DFT results

We ran DFT (PBEsol) on a N-for-O substitution (next to 1 Ge, 1 Si and 1 Ti) in orthorhombic SnGeTiSiO8 (Imm2) (site fraction 1/24) and found that its ΔE_sub is 4.53 eV. When a free-standing 2D crystal of monoclinic Sb2SeTe2 (Cm) (2 monolayers) is calculated with r²SCAN+rVV10, the calculated band-gap energy is 0.52 eV. Experimentally, bulk Sb2SeTe2 (alloy, R-3m) has a band gap of 0.38 eV (4.2 K, infrared transmission). When rhombohedral Sn3GeSi4C8 (R3m) is calculated with DFT (PBEsol), the mass per unit volume is 5.268 g cm⁻³, the mean nearest-neighbour distance is 1.936 Å, the lattice parameter along the a axis is 6.563 Å, the unit-cell edge length c is 16.15 Å, the average bond length from Sn to its 4 closest atoms is 2.110 Å and the average bond length from Ge to its 4 closest atoms is 1.994 Å. We ran DFT (PBE) on orthorhombic GeSi5(100) (Imm2) (7.8 Å film with H-terminated surfaces) (remark: doubtful: it includes the strain energy of another functional's geometry) and found that its E_surf with the bulk solid and H2 molecules as reference states is 0.133 J m⁻². When tetragonal Ba2SrPbSn4O12 (I4/mmm) is calculated with DFT (PBE), the ΔEf is -1.92 eV per atom. When the (110) surface of antifluorite K2PtCl6 (Fm-3m) (6.9 Å film) is calculated with BLYP (remark: doubtful: it includes the strain energy of another functional's geometry), the γ_surf is 0.10 J m⁻². When a W-for-Mo substitution in trigonal NbMoS2Se2 (P3m1) (site fraction 1/4) is calculated with r²SCAN+D3(BJ), the lattice parameter along the a axis is 3.313 Å, the unit-cell edge length c is 12.54 Å, the mean distance between the dopant and its 6 nearest neighbours is 2.478 Å and the per-atom volume change ΔV/V0 is -0.007 %. We ran PBEsol+D3 on trigonal Cd2PI(11-20) (P3m1) (8.7 Å thin film) and found that its ionization potential is 5.29 eV. When β-InGaO3 is calculated with PET-OMat-S (machine-learned potential), the atomic volume is 12.9 A^3/atom. Measurements on InGaO3 (P63/mmc) find a volume of 11.42 Å³/atom (diffraction). When the (11-20) surface of InGaAlSb3 (P3m1) (6.6 Å film) is calculated with PBE+D3(BJ), the γ_surf is 0.63 J m⁻². We ran DFT (LDA) on hexagonal Cu3Sn (P63/mmc) and found that its near-Fermi-level density of states (DOS, window half-width ≈ 0.4 eV) is 0.254 states/eV per atom. We ran DFT (PBEsol) on trigonal Au5CuSn6(10-10) (P-3m1) (11.2 Å thin film) and found that its calculated band-gap energy is 0.00 eV. We ran PET-OMat-S (machine-learned potential) on cubic MgAg2 (Fd-3m) and found that its ΔEf is -0.08 eV per atom. We ran DFT (PBE) on monoclinic BeGeAsP (Pm) and found that its near-Fermi-level density of states (DOS, window half-width ≈ 0.4 eV) is 0.065 states/eV per atom and its energy of mixing ΔE_mix (reference states: BeGeAs2 and BeGeP2, both in space group R3m) is 8.191 meV/atom. We ran DFT (r2SCAN) on monoclinic In2GaAlP4(010) (Cm) (10.0 Å thin film) and found that its mean nearest-neighbour distance is 2.396 Å, its z_max − z_min of the slab's atomic positions is 8.592 Å and its minimum nearest-neighbour distance is 2.314 Å. We ran DFT (PBE) on hexagonal MnTe(11-20) (P63/mmc) (8.4 Å thin film) (remark: not the ground state) and found that its WF is 4.60 eV. Measurements on MnTe (P63/mmc) find a work function of 5.14 eV (film, UPS). When monoclinic BiSbSe2Te (P2/m) is calculated with PBE+D3(BJ), the lattice parameter along the a axis is 7.235 Å, the lattice parameter b is 4.165 Å, the unit-cell edge length c is 9.915 Å and the β (conventional cell) is 104.1 °. When monoclinic Al4PSbAs2 (Pm) is calculated with DFT (PBEsol) (remark: doubtful), the static dielectric constant κ is 12.0. When the (10-10) surface of wurtzite AlN (P63mc) (5.4 Å film) is calculated with PBE+D3(BJ) (remark: doubtful: it includes the strain energy of another functional's geometry), the γ_surf is 2.44 J m⁻². When an In-for-Ga substitution (site 3 of 3) in tetragonal Y2CoGa8 (P4/mmm) (x_In = 6.25%) is calculated with DFT (r2SCAN), the near-Fermi-level density of states (DOS, window half-width ≈ 0.4 eV) is 0.318 states/eV per atom. When monoclinic Si5C3Ge2 (Cm) is calculated with DFT (PBEsol), the lattice parameter along the a axis is 11.96 Å, the lattice parameter b is 3.165 Å, the unit-cell edge length c is 8.650 Å and the β (conventional cell) is 122.5 °. We ran DFT (r2SCAN) on the (0001) surface of beta-Sn3N4 (P63/m) (8.7 Å film) and found that its γ_surf is 1.83 J m⁻². We ran DFT (r2SCAN) on trigonal WSSe (P-3m1) and found that its me* is 0.49 m_e. When monoclinic YNbO4(001) (P2/c) (13.1 Å thin film) is calculated with DFT (PBEsol), the γ_surf is 1.04 J m⁻².